When a neutral V_Sc center in Sc3In3Al2N8 (scandium indium aluminum nitride) in P3m1 (32-atom cell) is calculated with r2SCAN+rVV10, the total magnetic moment per cell is 3 μB and the largest local spin magnetic moment μ_spin is 0.614 μB.
We ran LDA on Y5GeTe4 in I4/m (remark: doubtful: it includes the strain energy of another functional's geometry) and found that its formation energy per atom is -1.40 eV per atom.
When Se substituting for N in AgCNS in Pnnm (12.5% Se) is calculated with PBEsol, the total magnetic moment per cell is 1 μB and the largest local spin magnetic moment μ_spin is 0.318 μB.
When Cr2TiW2N5 (chromium titanium tungsten nitride) in P3m1 is calculated with PBEsol, the lattice parameter a is 2.795 angstrom and the lattice constant c is 13.49 angstrom.
When Si substituting for Ga (site 3 of 3) in InGa5As6 in P-4m2 (1 in 20) is calculated with HSE06, the calculated max. energy gap near EF is 0.856 eV and the calculated ε(lowest unoccupied) − ε(highest occupied) is 0.000 eV.
We ran r2SCAN on the (100) surface of intermetallic Zr2Co2Al in P4/mbm (13.7 Å film) and found that its mean density of states in a window of roughly ±0.2 eV centred on EF is 0.795 states/eV per atom.
Experiment gives Ag3Sb (Pmmn) a volume of 19.03 Å³/atom (diffraction). When Ag3Sb (silver antimonide) in Pmmn is calculated with r2SCAN, the volume per atom is 19.4 Å³ per atom.
When intermetallic PtIn6 in P4/mmm is calculated with LDA, the mean density of states in a window of roughly ±0.4 eV centred on EF is 0.478 states/eV per atom.
We ran PBEsol on a Ni_Ir center (next to 6 Gd and 3 In) in intermetallic GdIrIn in P31m (1 in 9) and found that its lattice parameter a is 7.418 angstrom, its lattice constant c is 3.947 angstrom, its mean dopant-site bond length (CN = 9) is 2.927 angstrom and its ΔV_atom/V_atom is -0.355 %.
We ran HSE06 on Ag4CdGe2S7 in Cc (remark: doubtful: it includes the strain energy of another functional's geometry) and found that its formation energy per atom is -0.40 eV per atom.
We ran r2SCAN on CsCdVCl6 (cesium cadmium vanadium chloride) in P312 and found that its lattice parameter a is 6.573 angstrom and its lattice constant c is 7.787 angstrom.
When the (100) surface of intermetallic Au5Cu in Cmmm (9.8 Å film) is calculated with EAM (force field), the γ_surf is 1.32 J/m2.
We ran HSE06 on an O_F center (site 3 of 3) in Ge2SnF8 in C2/m (1 in 24) (remark: doubtful: it includes the strain energy of another functional's geometry) and found that its energy of substitution is 2.48 eV.
When a Co_Zr center in ZrTe5 (zirconium telluride) in Cmcm (1 in 6) is calculated with HISS, the total magnetic moment per cell is 3 μB and the largest local spin magnetic moment μ_spin is 2.464 μB.
We ran r2SCAN+SOC on intermetallic Pt3NiAl2 in C2/m and found that its mean density of states in a window of roughly ±0.4 eV centred on EF is 0.392 states/eV per atom.
We ran PET-OMAD-S (machine-learned potential) on TaNbTe8 in P422 and found that its isotropic shear modulus μ (Hill approximation) is 25.52 GPa, its modulus of elasticity (Hill average) is 61.69 GPa, its largest normal-mode wavenumber at the simulation cell's Brillouin-zone center is 219.6 cm^-1, its VRH Poisson's ratio is 0.209, its longitudinal acoustic velocity (polycrystalline average) is 3.045 km s⁻¹ and its isotropic aggregate VS is 1.848 km s⁻¹.